DFT results

tetragonal BiOCl (P4/nmm), at 8 GPa / PBE+D3(BJ) (remark: without LO-TO splitting) / maximum zone-center phonon frequency (no LO-TO splitting): 489 cm-1
TaAs (I41md), +3% biaxial strain in the (110) plane / DFT-PBEsol (remark: without LO-TO splitting) / maximum zone-center phonon frequency (no LO-TO splitting): 251 cm-1; vs experimental value: TaAs (I41md): highest zone-centre phonon = 261 cm⁻¹ (at room temperature, by polarised Raman scattering, on a single crystal)
GeSb2S4, freestanding sheet / rev-vdW-DF2 (remark: doubtful) / IP: 5.24 eV
MnNiZnSn (P4mm, #99) / rSCAN / near-Fermi-level density of states (DOS, window half-width ≈ 0.2 eV): 0.456 states/eV per atom / mean magnitude of the group velocity on the Fermi surface: 4.638 10⁵ m/s / spin polarization P close to the Fermi level: -30.27 % / largest atomic spin magnetic moment: 3.697 Bohr magnetons
Bi2O2Se (I4/mmm), -3% uniaxial strain along [001] / DFT-PBEsol (remark: without LO-TO splitting) / maximum zone-center phonon frequency (no LO-TO splitting): 431 cm-1
orthorhombic Cu2GeSe3, under biaxial strain of -1.5% in the (001) plane / PBE+D3 / near-Fermi-level density of states (DOS, window half-width ≈ 0.2 eV): 0.137 states/eV per atom
BC2N (Pmm2, #25), +4.5% [010] uniaxial strain / DFT-PBE / volume per atom: 6.2 Å³ per atom
NbPt3S6Se2 (P2/m, #10) / PBE+D3(BJ) / length of lattice vector a: 5.165 Å / b-axis lattice constant: 3.567 Å / c-axis lattice parameter: 12.19 Å / volumetric mass density: 7.606 g/cm³ / avg. NN distance rNN: 2.432 Å / ∠(a, c) of the conventional cell: 90.30 deg
CaGa2P2 (P63/mmc, #194), pressure: 3 GPa / DFT-r2SCAN / volume per atom: 20.2 Å³ per atom
MnFe2CoNi8 (Pmmm, #47) / DFT-PBE / calculated E_gap: 0.00 eV
TiSi2 (Fm-3m, #225) / DFT-PBEsol / volumetric mass density: 3.396 g/cm³ / avg. NN distance rNN: 2.547 Å / length of lattice vector a: 5.882 Å / d_min(Ti–any atom): 2.547 Å; vs experimental value: TiSi2 (C54, Fddd): density = 4.04 g/cm³
MgCdSn2P4 (I-4, #82) / PET-OMat-S (machine-learned potential) / min. optical phonon freq. at Γ (imag. as negative): 70.82 cm-1
Y6ScInN8 (C2/m, #12), +2.4% [001] uniaxial strain / DFT-r2SCAN / volume per atom: 14.2 Å³ per atom
Ni2Ge (P63/mmc, #194) / DFT-PBEsol / near-Fermi-level density of states (DOS, window half-width ≈ 0.2 eV): 0.604 states/eV per atom
MgZnO2 (P3m1), +3% uniaxial strain along [0001], other dimensions held / DFT-PBEsol (remark: without LO-TO splitting) / maximum zone-center phonon frequency (no LO-TO splitting): 512 cm-1
Ga6AlP4As3 (R3m, #160) / GFN1-xTB (tight binding) / B0: 64 GPa